Simulation summary

Q: What does r²SCAN give for the titanium vanadium nitride Ti2VN3 (I4/mmm, tetragonal)?
A: The formation energy is -1.72 eV/atom.

Q: What does GGA-PBE give for Mn2BaGeAs (P4/mmm, tetragonal)?
A: The atomic volume is 21.9 Å³/atom.

Q: What does PBE+U give for the lanthanum nickel iron oxide La2NiFeO6 (C2/m, monoclinic)?
A: The net magnetic moment μ is 0.00 μ_B/atom.

Q: What does r²SCAN+rVV10 give for the cesium gold bromide Cs2AuBr (P4/mmm, tetragonal)?
A: The formation energy is -1.18 eV/atom.

Task: estimate the GGA-PBE result for NaInI4 (sodium tetraiodoindate) (F222, orthorhombic).
Answer: formation energy -0.77 eV/atom

Q: What does GGA-PBEsol give for LaI3 (lanthanum triiodide) (Cmcm, orthorhombic)?
A: The net magnetic moment μ is 0.00 μ_B/atom.

Q: What does r²SCAN give for ordered In0.5Ga0.5F3 (R-3, rhombohedral)?
A: The atomic volume is 13.0 Å³/atom.

Q: What does r²SCAN give for CsCdAlTe3 (C2221)?
A: The ρ_calc is 4.55 g/cm³.

Q: What does GGA-PBEsol give for hexagonal tantalum diboride (compare: elements)?
A: The GGA-PBEsol atomic volume is 9.03 Å³/atom and the PBEsol formation energy is -0.716 eV/atom.
Measurements on it find a volume of 8.90 Å³/atom (diffraction) and a formation enthalpy of -188.7 kJ/mol (298 K, fluorine bomb calorimetry).

Q: What does GGA-PBEsol give for Sm3Lu3MoTe2 (P-62m)?
A: The ρ_calc is 9.29 g/cm³ and the density of states at the Fermi energy is 1.11 per eV per atom.

Task: estimate the GGA-PBE result for the strontium nickel phosphide SrNi2P4 (Fddd, orthorhombic).
Answer: atomic volume 17.0 Å³/atom

Task: estimate the r²SCAN+D4 result for C8H6O4S2 (P-1, triclinic).
Answer: ρ_calc 1.79 g/cm³ and energy above the convex hull of competing phases 176 meV atom⁻¹